{"compound": "In3Ga2P4As", "space_group": "R3m", "system": "-1.5% uniaxial strain along [0001]", "method": "SevenNet-0 (machine-learned potential)", "strain-induced change in total energy [meV/atom]": 1.352, "uniaxial tensile stress (negative in compression) [GPa]": -1.159}
{"compound": "orthorhombic GaAlPSb", "space_group": "No. 25", "method": "SCAN", "hole effective mass (harmonic mean over directions) [m0]": 0.181}
{"compound": "ZnSiPAs", "space_group": "R3m", "system": "-3% biaxial strain in the (0001) plane", "method": "vdW-DF-cx", "D(E_F) [states/eV per atom]": 0.326, "average Fermi velocity [10⁵ m/s]": 4.889, "strain-induced change in total energy [meV/atom]": 16.81, "⟨σ_∥⟩ (tension positive) [GPa]": -4.450}
{"compound": "PdTe2", "space_group": "P-3m1", "system": "-2% biaxial strain in the (0001) plane", "lab value": "unstrained PdTe2 (P-3m1): volume 23.90 Å³/atom (113 K, diffraction)", "method": "r2SCAN meta-GGA", "V/N [Å3/atom]": 24.6}
{"compound": "trigonal intermetallic Ag₂CoAl", "space_group": "No. 156", "system": "2.5 GPa", "method": "DFT-LDA", "magnetic moment [μ_B/atom]": 0.21}
{"compound": "monoclinic Ge₄WPbO₈", "space_group": "No. 10", "system": "in the unit cell of Ge₄WSnO₈", "method": "DFT (PBEsol)", "average DOS within approximately ±0.4 eV of the Fermi level [states/eV per atom]": 0.240}
{"compound": "beta-bismuth monoiodide", "space_group": "No. 12", "system": "+1.2% (100) biaxial strain", "method": "r²SCAN+D3(BJ)", "strain-induced change in total energy [meV/atom]": 1.169, "⟨σ_∥⟩ (tension positive) [GPa]": 0.380}
{"compound": "InLaNb2O7", "space_group": "I-4m2", "method": "DFT (PBEsol)", "mass per unit volume [g/cc]": 5.256, "mean NN distance [Å]": 2.055, "lattice parameter a [Å]": 3.885, "c [Å]": 23.09, "mean bond length between the In site and its 4 nearest neighbours [Å]": 2.616}